Calculated properties

When BaSr2Nb3O9 (P4/mmm, tetragonal) (biaxially strained by +2.4% in the (110) plane, cell otherwise fixed) is calculated with r2SCAN, the mean distance to the nearest neighbour is 2.220 Å, the shortest distance from Ba to its first shell of neighbours is 2.865 Å and the longest distance from Ba to its first shell of neighbours is 2.974 Å. When In2ScAlN4 (Cm, monoclinic) is calculated with RPBE, the mean electron mass is 0.18 electron masses. When TiRuTe (F-43m) (on the lattice of TiFeTe) is calculated with PBE, the computed band gap is 0.78 eV. We ran PET-OMat-S (machine-learned potential) on Mg3Cd2Zn3Te8 (Cmm2, orthorhombic) and found that its volume is 33.0 Å³ per atom. When PbFe2ZrO6 (R3) (+2% uniaxial strain along [0001]) is calculated with PBE (remark: doubtful: the k-points may have missed a band edge, or a crossing of bands), the mean electron mass is 7.94 electron masses. When Tl3VSe4 (I-43m, cubic) is calculated with PBE, the volume is 30.9 Å³ per atom. We ran PBE on 8H-zinc sulfide (-1.5% biaxial strain parallel to (10-10)) and found that its lattice constant c is 24.76 Å, its density is 4.093 g/cm³, its mean distance to the nearest neighbour is 2.337 Å, its shortest distance from S to its first shell of neighbours is 2.335 Å, its longest distance from S to its first shell of neighbours is 2.351 Å and its strain normal to the (10-10) plane is 1.220 %. Measurements on unstrained ZnS (8H, P63mc) find a = 3.82, c = 24.96 Å. Measurements on unstrained ZnS (phase not stated) find a density of 4.102 g/cm³. We ran PBEsol on Fe3NiN (Pm-3m) (+0.75% uniaxial strain along [110]) and found that its net moment is 1.53 μB per atom. Experimentally, unstrained Fe3NiN (Pm-3m) has a saturation moment per atom of 1.43 μB (powder). When FeCoSi (P-3m1, trigonal) (+2.4% biaxial strain parallel to (0001)) is calculated with PBE, the volume is 11.3 Å³ per atom. We ran r2SCAN on Ta6CAsN4 (Pm, monoclinic) and found that its density of states within about 0.4 eV of the Fermi level is 0.192 states/eV per atom. When GeSiN2 (R3m, rhombohedral) (+1% biaxial strain parallel to (0001)) is calculated with PBE+D3(BJ), the volume is 13.4 Å³ per atom. We ran SevenNet-0 (machine-learned potential) on GeZrO3 (Amm2, orthorhombic) and found that its volume is 14.6 Å³ per atom. We ran PBE on B1 calcium oxide and found that its Poisson's ratio (Hill average) is 0.211, its longitudinal speed of sound in a polycrystal is 8.067 km/s, its transverse speed of sound in a polycrystal is 4.880 km/s and its elastic Debye temperature is 664.3 K. In the lab, it shows a Poisson's ratio of 0.21 (lime), a longitudinal speed of sound of 8.12 km/s (298 K), a transverse speed of sound of 4.932 km/s (rock salt, 298 K, Hill average of single-crystal constants, ultrasonic pulse) and a Debye temperature of 648 K (from elastic constants at 80-270 K). We ran HSE06 on a two-dimensional crystal of Pt4S4Te3Se and found that its computed smallest direct gap is 1.778 eV. We ran PBEsol on CuAu-ordered InGaP2 (P-4m2) and found that its density is 4.532 g/cm³, its mean distance to the nearest neighbour is 2.415 Å, its lattice constant a is 3.987 Å, its lattice constant c is 5.683 Å and its mean distance from the P site to its 4 nearest neighbours is 2.450 Å. When MnFe5Co (Cm, monoclinic) (+0.5% biaxial strain parallel to (100)) is calculated with PBE, the lattice constant a is 8.489 Å, the lattice constant b is 4.027 Å, the lattice constant c is 4.737 Å, the density is 8.102 g/cm³, the mean distance to the nearest neighbour is 2.445 Å and the shortest distance from Co to its first shell of neighbours is 2.436 Å.